DFT results

formula; space group; case; functional; remark; result; measured
InPdRuMg; F-43m; (111)-plane biaxial strain: -2.4%; DFT-r2SCAN; -; "density of states within about 0.2 eV of the Fermi level 0.381 states/eV per atom; mean Fermi velocity 6.116 10⁵ m/s; energy relative to the unstrained cell 17.77 meV/atom; mean in-plane stress, positive in tension -7.689 GPa"; -
HfAu2; I4/mmm; -; DFT-PBEsol; -; "density of states within about 0.2 eV of the Fermi level 0.482 states/eV per atom; mean Fermi velocity 3.018 10⁵ m/s"; -
Zr2GeN; P63/mmc; -; r2SCAN+rVV10; -; density of states within about 0.2 eV of the Fermi level 0.392 states/eV per atom; -
NiCu2Mo; P4/mmm; -; WC; -; "density of states within about 0.2 eV of the Fermi level 1.497 states/eV per atom; mean Fermi velocity 2.448 10⁵ m/s"; -
W5V3; P4/mmm; same cell size and shape as Ta3W5; DFT-PBEsol; -; density of states within about 0.2 eV of the Fermi level 0.611 states/eV per atom; -
V2Ti2C3; I4/mmm; -; DFT-PBEsol; -; "density of states within about 0.2 eV of the Fermi level 0.622 states/eV per atom; shear modulus (Hill average) 144.7 GPa; Young's modulus (Hill average) 363.6 GPa; elastic constant C11 519.2 GPa; elastic constant C12 132.8 GPa; elastic constant C13 107.8 GPa"; -
PtFe; P4/nmm; -; DFT-r2SCAN; doubtful: it relaxed to a cell whose proportions differ from the given one's by over 8%; "density of states within about 0.2 eV of the Fermi level 0.605 states/eV per atom; mean Fermi velocity 4.160 10⁵ m/s; spin polarisation near the Fermi level -61.68 %; largest spin moment on one atom 3.189 μB"; PtFe (P4/mmm): ordered moment = 2.8 μB (for Fe, by neutron diffraction, on a bulk sample)
DyMn2Si2; I4/mmm; -; DFT-PBEsol; -; "density of states within about 0.2 eV of the Fermi level 1.838 states/eV per atom; spin polarisation near the Fermi level -73.42 %; largest spin moment on one atom 4.758 μB"; -